DFT results

Compound & Symmetry & System & Functional & Remark & Result & measured \\
\hline
bromellite (BeO) & - & - & PBE0 & - & highest zone-center phonon frequency with LO-TO splitting 1120 cm-1 & zone-centre LO phonon 1095 cm⁻¹ (wurtzite (bromellite), A1) \\
Ba3Sr2Ti5O15 & C2/m & - & optB86b-vdW & - & formation enthalpy -3.37 eV atom⁻¹ & - \\
SrB4O7 & Pmn21 & - & r2SCAN meta-GGA & - & lattice parameter a 10.722 Å; cell parameter along the b axis 4.430 Å; cell parameter along the c axis 4.239 Å & a = 10.706, b = 4.431, c = 4.237 Å (diffraction, on the paper's own axes) \\
CdSb-type SbZn & - & single point on the r2SCAN geometry & G0W0 from HSE06 & - & calculated smallest direct gap 0.98 eV & - \\
wurtzite AlN & P6$_{3}$mc, hexagonal & - & PBEsol, harmonic, on the crystal relaxed again in that & without LO-TO splitting & top zone-centre optical mode 713 cm-1 & AlN (F-43m): highest zone-centre phonon 646 cm⁻¹ (film, infrared spectroscopic ellipsometry) \\
L12 Al$_{3}$Li & - & - & MS2 & - & elastic modulus C$_{33}$ 153 GPa; elastic modulus C$_{44}$ 38.8 GPa; elastic modulus C$_{66}$ 38.8 GPa & - \\
InP$_{2}$Se$_{6}$Tl & P$\bar{1}$, triclinic & - & r2SCAN meta-GGA & - & lattice parameter a 6.531 Å; cell parameter along the b axis 7.842 Å; cell parameter along the c axis 12.257 Å; unit-cell parameter α 101.49 °; γ 111.82 ° & - \\
EuLiPSe$_{4}$ & Ama2, orthorhombic & - & HSE06+D3 & - & lattice parameter a 9.640 Å; cell parameter along the b axis 9.724 Å; cell parameter along the c axis 7.206 Å & a = 10.559, b = 10.415, c = 6.492 Å (crystal structure refinement, on the paper's own axes) \\
B$_{4}$Li$_{2}$O$_{7}$ & I4$_{1}$cd, tetragonal & - & optB86b-vdW & - & calculated smallest direct gap 6.16 eV & optical gap 7.3 eV (absorption edge) \\
Al$_{2}$O$_{4}$Zn spinel & Fd$\bar{3}$m, cubic & - & BLYP & the highest of several & longitudinal optical phonon frequency at the Γ point 778 cm-1 & - \\
BCMo$_{2}$ & Cmcm, orthorhombic & - & r2SCAN+D3 & - & lattice parameter a 3.087 Å; cell parameter along the b axis 17.345 Å; cell parameter along the c axis 3.054 Å & - \\
schreibersite (Fe$_{3}$P) & - & - & HSE06 hybrid DFT & - & lattice parameter a 9.206 Å; cell parameter along the c axis 4.767 Å & a = 9.1, c = 4.45 Å (tetragonal) \\
inverse spinel NiFe2O4 & Imma & - & HSE06+D3 & D3 may have made this false & average volume per atom 10.2 Å^3/atom & - \\
B1 INa & - & - & HSE06 hybrid DFT & - & calculated smallest direct gap 4.62 eV & band gap 5.9 eV (at an uncertain temperature) \\
C15 Ir$_{2}$Sc & - & - & r2SCAN meta-GGA & - & atomization energy per atom 6.88 eV atom⁻¹ & - \\
BNaO$_{2}$ & R$\bar{3}$c, rhombohedral & - & HSE06+D3 & - & calculated smallest direct gap 6.15 eV & - \\
pyrophanite (MnTiO3) & R-3 & on the r2SCAN+U structure & G0W0 from r2SCAN & - & calculated smallest direct gap 3.36 eV & - \\
B$_{2}$CLuNi$_{2}$ & I4/mmm, tetragonal & - & vdW-DF-cx & - & elastic modulus C$_{33}$ 320 GPa; elastic modulus C$_{44}$ 57.4 GPa; elastic modulus C$_{66}$ 151 GPa & C33 306.8 GPa (77 K, ultrasonic phase method), C44 59.7 GPa (77 K, ultrasonic phase method), C66 157.1 GPa (77 K, ultrasonic phase method) \\
rutile F$_{2}$Zn & P4$_{2}$/mnm, tetragonal & - & r2SCAN+D4 & the highest of several in any direction & longitudinal optical phonon frequency at the Γ point 512 cm-1 & - \\
Cs$_{2}$O$_{12}$TeW$_{3}$ & P6$_{3}$, hexagonal & - & HSE06+D3 & - & elastic modulus C$_{33}$ 54.4 GPa; elastic modulus C$_{44}$ 23.5 GPa; elastic modulus C$_{66}$ 49.9 GPa & - \\
B1 ClRb & - & - & r2SCAN+rVV10 & - & zone-center transverse-optic mode frequency ω$_{TO}$ 127 cm-1 & zone-centre TO phonon 119 cm⁻¹ (far-infrared spectroscopy) \\
monoclinic KLuO$_{8}$W$_{2}$ & - & - & r2SCAN0 & - & formation enthalpy -2.71 eV atom⁻¹ & - \\
CaGeO3 perovskite & Pnma & - & B3LYP & - & lattice parameter a 5.339 Å; cell parameter along the b axis 7.503 Å; cell parameter along the c axis 5.299 Å & a = 5.27 Å (single crystal, 295 K, single-crystal XRD, on the paper's own axes) \\
alpha-BW & - & - & RPBE & - & bulk modulus B$_{0}$ 332 GPa & bulk modulus 381 GPa (powder, radial X-ray diffraction in a diamond anvil cell to 36 GPa) \\
monoclinic TlGaSe2 & C2/c & on the r2SCAN+rVV10 structure & G0W0 from PBE & - & calculated smallest direct gap 2.17 eV & - \\
CsCl-type CsI & Pm-3m & - & MACE-MPA-0 (a learned potential that was trained on PBE), at its own relaxed structure and not DFT's & - & formation enthalpy -1.52 eV atom⁻¹ & formation enthalpy -337 kJ/mol (298 K) \\
sanbornite (BaO$_{5}$Si$_{2}$) & - & - & BLYP & - & ε(0) 9.0 & static permittivity 6.7 (polycrystal, 92% dense, Hakki-Coleman resonator) \\
Eu$_{2}$Ge$_{2}$OS$_{6}$Zn & P$\bar{4}$2$_{1}$m, tetragonal & - & rVV10 & - & Eu spin moment 6.65 μ_B & - \\
rocksalt MgS & - & - & DFT (PBEsol) & - & lattice parameter a 5.185 Å & a = 5.203 Å (diffraction) \\
AsCu$_{4}$KS$_{4}$ & P2$_{1}$, monoclinic & - & BEEF-vdW & - & average volume per atom 20.7 Å^3/atom & volume 19.65 Å³/atom (293 K, diffraction) \\
bcc W & - & - & revPBE & - & elastic modulus C$_{33}$ 510 GPa; elastic modulus C$_{44}$ 142 GPa; elastic modulus C$_{66}$ 142 GPa & C44 160.7 GPa (single crystal, 300 K, adiabatic) \\
CdMoTeO6 & P-421m & - & B3LYP & - & calculated band gap 4.94 eV & band gap 3.59 eV (tetragonal) \\